Computed values

Formula & Symmetry & System & Method & Remark & Result & observed \\
\hline
BiF$_5$ & I4/m, No. 87 & (210) slab, 2 F (out of BiF$_5$) termination above BiF$_3$ (out of BiF$_5$) and BiF$_5$, from the bulk band edges & r²SCAN+rVV10 & - & electron affinity 8.31 eV & - \\
Y3CuGeSe7 & P63 & N on Se's site, site 6c at 0.09 0.57 0.75 & DD-RSH-CAM & - & transition level above valence band (0/-1) 0.56 eV; transition level below conduction band (0/-1) 1.76 eV & - \\
PbSbS$_2$Cl & P2$_1$/m, No. 11 & - & r²SCAN+rVV10 & - & layer ionisation energy 5.31 eV; layer electron affinity 3.70 eV; layer thickness between outermost nuclei 6.53 Å; layer spacing in the crystal 8.62 Å; shortest contact between layers 3.22 Å & - \\
La$_2$NiPt$_{0.5}$Ti$_{0.5}$O$_6$ & P2$_1$/c, No. 14 & randomly mixed alloy & r²SCAN+U & - & volume 12.3 Å³ per atom & - \\
tausonite (SrTiO$_3$) & - & N substituting for O (N$_\text{O}$) & r²SCAN with HSE06 band edges & The perfect crystal gains by a distortion that a defect or a carrier set off in another calculation, so it is probably unstable at 0 K, and these numbers are for the undistorted form & zero phonon line (electron capture at charge 0) 1.92 eV; relaxation energy (electron capture at charge 0) 1.06 eV; mean phonon energy (electron capture at charge 0) 62 meV; lower bound on the Huang Rhys factor (electron capture at charge 0) 17.0; classical barrier to nonradiative capture (electron capture at charge 0) 0.18 eV; emission peak if radiative (electron capture at charge 0) 0.86 eV & - \\
Sr$_2$Ti$_3$O$_8$ & C2/m, No. 12 & F substituting for O (F$_\text{O}$), Wyckoff position 8j (0.1, 0.22, 0.89), chemical potential limit giving the lowest defect formation energy & r²SCAN with HSE06 band edges & further charges may be stable & formation energy with Fermi level in mid gap -1.34 eV & - \\
wurtzite AlN & - & N-on-Al antisite (N$_\text{Al}$), growth conditions most conducive to defect formation & r²SCAN with HSE06 band edges & further charges may be stable & formation energy with Fermi level at valence band top (charge +2) 5.66 eV; formation energy with Fermi level at valence band top (charge +1) 6.94 eV; formation energy with Fermi level at valence band top (charge 0) 9.43 eV; formation energy with Fermi level at valence band top (charge -1) 12.21 eV; formation energy with Fermi level at valence band top (charge -2) 16.07 eV; formation energy with Fermi level at valence band top (charge -3) 19.76 eV & - \\
Cu$_{0.333}$Ag$_{2.667}$AsS$_4$ & Pmn2$_1$, No. 31 & randomly mixed alloy & DFT (r2SCAN) & - & volume 22.0 Å³ per atom & - \\
GeSnS (25% Ge) & Pnma, No. 62 & randomly mixed alloy & hybrid DFT (HSE06) & - & calculated band gap 1.32 eV & Ge0.25Sn0.75S (Pnma): band gap = 1.27 eV (nanostructure, diffuse reflectance) \\
ordered Sn$_{0.25}$Ge$_{0.75}$Te & Pmn2$_1$, No. 31 & (010) slab, 2 Ge termination above SnTe$_4$ & r²SCAN+rVV10 & - & surface energy 0.34 J/m² & - \\
Ge0.244Sn0.756Te & Fm-3m & random alloy & r²SCAN+rVV10 & The cell didn't keep the structure that is given, since the atoms of one kind of site moved 0.12 Å together, so its values are those of a distorted form & volume 30.9 Å³ per atom & - \\
CrSbTe$_4$ & C2/m, No. 12 & - & r²SCAN+rVV10 & - & states at Fermi level with spin-orbit coupling 0.43 per eV per atom & - \\
YF$_3$ & P6$_3$/m, No. 176 & O substituting for F (O$_\text{F}$) & r²SCAN with HSE06 band edges & - & unpaired electrons (charge +2) 1; unpaired electrons (charge +1) 0.00; unpaired electrons (charge 0) 1; unpaired electrons (charge -1) 0.00 & - \\
GdCBr & C2/m, No. 12 & - & r²SCAN+rVV10 & - & exfoliation energy 14.3 meV/Å²; exfoliation energy 32 meV/atom; layer states at Fermi level 0.29 per eV per atom; layer band overlap 0.38 eV; layer work function 4.63 eV & - \\
CuNb$_3$O$_8$ & P2$_1$/c, No. 14 & F substituting for O (F$_\text{O}$), Wyck. 4e, frac. coords [0.15, 0.07, 0.45] & r²SCAN with HSE06 band edges & further charges may be stable & unpaired electrons (charge +1) 0.00; unpaired electrons (charge 0) 1 & - \\
Ti5Ge3 & P63/mcm & dilute Se solute & DFT (r2SCAN) & it replaces Ge; with a chemical potential of -1.94 eV for the replaced atom & heat of solution from its element -2.30 eV & - \\
BaAl$_2$Te$_4$ & P4/nbm, No. 125 & Ni substituting for Al (Ni$_\text{Al}$), direct coordinates 0.75 0.25 0, Wyckoff symbol 2c & hybrid DFT (HSE06) & - & transition level above valence band (+1/0) 0.07 eV; transition level below conduction band (+1/0) 2.18 eV; transition level above valence band (0/-1) 0.66 eV; transition level below conduction band (0/-1) 1.59 eV; transition level above valence band (-1/-2) 2.23 eV; transition level below conduction band (-1/-2) 0.02 eV & - \\
C6H2Cl3OTl & C2/c & (10-1) surface, ending in H over Cl & r²SCAN+rVV10 & - & surface energy 0.12 J/m² & - \\
Cd$_2$ZnTe$_3$ & Cc, No. 9 & (101) slab, Te termination above Cd$_2$ZnTe & r²SCAN+rVV10 & - & mean surface energy 0.39 J/m²; mean tensile surface stress averaged over directions 0.3 N/m & - \\
AgZn$_2$GaS$_4$ & I$\bar{4}$2m, No. 121 & (110) slab, S termination above 2 Zn, from the bulk band edges & DFT (r2SCAN) & - & electron affinity 4.28 eV & - \\
KSn(C$_2$O$_4$)F & P2$_1$/c, No. 14 & (101) slab, 2 O (out of 3 O) termination above SnC, C, O (out of 3 O) and OF & r²SCAN+rVV10 & - & surface energy 0.27 J/m² & - \\
ZnPdF$_6$ & R$\bar{3}$, No. 148 & H in an interstitial position (H$_\text{i}$), growth conditions most conducive to defect formation & r²SCAN with HSE06 band edges & - & formation energy with Fermi level in mid gap 0.44 eV & - \\
Sn$_2$OF$_2$ & C2/m, No. 12 & (110) slab, F termination above Sn, from the bulk band edges & r²SCAN+rVV10 & - & electron affinity 2.81 eV & - \\
Sr6ZrO8 & Fm-3m & (210) surface, ending in O over Sr2ZrO2, from the bulk band edges & DFT (r2SCAN) & - & ionization energy 4.89 eV & - \\